Calculated properties

According to LDA, orthorhombic calcium barium titanium oxide (CaBaTi2O6) (space group Amm2, No. 38) has a B0 of 128 GPa. According to r²SCAN, trigonal TiSi4C5 (space group P3m1, No. 156) has a unit-cell parameter a of 3.115 Å, a unit cell dimension c of 12.93 Å, a D_calc of 3.365 g/cc and a mean nearest-neighbour (NN) spacing of 1.902 Å. At the r²SCAN level, rhombohedral BaSrAsBr (space group R3m, No. 160) shows an average high-frequency dielectric constant of 5.220 and a long-wavelength index of refraction (isotropic average) of 2.285. At the PET-OMAD-S (machine-learned potential) level, rock-salt CdS (space group Fm-3m) (+1.5% uniaxial strain along [001]) shows a min. optical phonon freq. at Γ (imag. as negative) of 111.3 cm-1. At the r²SCAN level, trigonal intermetallic Pd2In3 (space group P-3m1, No. 164) (remark: doubtful: the k-mesh, or the interpolation on it, may be too coarse; without LO-TO splitting) shows a highest-frequency Γ mode without LO–TO splitting of 174 cm-1. At the PBEsol level, orthorhombic Ag2CdSnS2Se2 (space group Fmm2, No. 42) (remark: without LO-TO splitting) shows a highest-frequency Γ mode without LO–TO splitting of 308 cm-1. At the LDA level, triclinic WMoSe2S2 (space group P1, No. 1) shows an average electron effective mass of 0.63 mₑ. At the PBEsol level, rhombohedral In7P2As2Sb3 (space group R3m, No. 160) (+2.4% uniaxial strain along [0001]) shows an E_strain of 4.282 meV per atom and a uniaxial stress (+ tensile, − compressive) of 1.918 GPa. At the PET-OMAD-S (machine-learned potential) level, rhombohedral Cd3Hg2STe4 (space group R3m, No. 160) shows a min. optical phonon freq. at Γ (imag. as negative) of 15.35 cm-1. According to PET-OMAD-S (machine-learned potential), rhombohedral Ge2SSe (space group R-3m, No. 166) has a B0 of 66 GPa. According to PBEsol, Pb3SnS2Se2 (space group Cmmm) has a min. optical phonon freq. at Γ (imag. as negative) of -65.86 cm-1. At the PET-OMat-S (machine-learned potential) level, tetragonal GeB2Se4 (space group I422, No. 97) (remark: without LO-TO splitting) shows a highest-frequency Γ mode without LO–TO splitting of 684 cm-1. At the SevenNet-l3i5 (machine-learned potential) level, NbVN2 (space group Imm2) (+1.2% uniaxial strain along [001]) shows a volume of 10.1 Å³/atom. According to PBEsol, cubic Cs2KAsF6 (space group Fm-3m, No. 225) has a min. optical phonon freq. at Γ (imag. as negative) of 20.41 cm-1. According to r²SCAN, MoTi2Al (space group Fm-3m) (remark: without LO-TO splitting) has a highest-frequency Γ mode without LO–TO splitting of 343 cm-1. According to r²SCAN+SOC, rhombohedral sodium osmium fluoride (NaOsF6) (space group R-3, No. 148) has a net magnetic moment μ of 0.36 μ_B/atom. According to DSH, tetragonal AlB4N5 (space group I-4, No. 82) (+1.5% biaxial strain in the (001) plane) has a computed lowest direct bandgap of 6.988 eV. At the r²SCAN level, KLi2SeCl (space group I4mm) shows a computed band-gap energy of 3.30 eV. At the r²SCAN+D3(BJ) level, trigonal Ga6Se5S (space group P3m1, No. 156) (at 6 GPa) shows a unit-cell parameter a of 3.629 Å, a unit cell dimension c of 22.29 Å, a D_calc of 5.523 g/cc, a mean nearest-neighbour (NN) spacing of 2.378 Å, a d_min(Se–first shell) of 2.400 Å and a distance from Se to its farthest first-shell neighbor of 2.404 Å. At the PBEsol level, orthorhombic indium sulfide (In2S) (space group Cmcm, No. 63) (-3% biaxial strain in the (001) plane) shows an electronic density of states near the Fermi level (within about 0.2 eV) of 0.242 states/eV per atom and a half-trace of the in-plane stress tensor (compression negative) of -4.861 GPa. According to HSE06+D3, monoclinic Mg2BrI3 (space group Pm, No. 6) (-3% uniaxial strain along [010]) has a volume of 32.9 Å³/atom. According to PET-OMAD-S (machine-learned potential), LaMo2Si2C (space group P4/mmm) has a B0 of 160 GPa. At the PBEsol level, tetragonal calcium gold ruthenium silicide (CaAuRuSi2) (space group I-4m2, No. 119) shows a min. optical phonon freq. at Γ (imag. as negative) of 114.2 cm-1. According to HSE06, ferroelectric LiNbO3 (space group R3c, No. 161) has a volume of 10.5 Å³/atom. When it is measured, the volume is 10.62 Å³/atom (293 K, diffraction). According to HSE06, orthorhombic gallium aluminum antimonide (Ga3AlSb4) (space group Amm2, No. 38) (-1.2% uniaxial strain along [001]) (remark: without LO-TO splitting) has a highest-frequency Γ mode without LO–TO splitting of 328 cm-1. According to r²SCAN, monoclinic yttrium aluminum indium oxide (Y2AlInO6) (space group Cm, No. 8) has a min. optical phonon freq. at Γ (imag. as negative) of 88.29 cm-1. According to PET-OMat-S (machine-learned potential), trigonal TlGeSbBr6 (space group P312, No. 149) has a min. optical phonon freq. at Γ (imag. as negative) of -33.00 cm-1. According to PET-OMat-S (machine-learned potential), rhombohedral Tl3VSe3S (space group R3m, No. 160) has a B0 of 21 GPa. According to HSE06, In2Ga3P3Se3 (space group Pmm2) (on the lattice of In2Ga3P3S3) has a computed band-gap energy of 1.50 eV. At the PET-OMAD-S (machine-learned potential) level, tetragonal intermetallic Hf4PtPd (space group P4/mmm, No. 123) shows an enthalpy of formation of -0.64 eV/atom. At the HSE06 level, CuPtF6 (space group R-3) (-1% uniaxial strain along [0001]) shows a maximum local spin moment of 0.872 μB. At the r²SCAN level, tetragonal CdSiBi2 (space group I-42d, No. 122) shows a min. optical phonon freq. at Γ (imag. as negative) of 17.31 cm-1.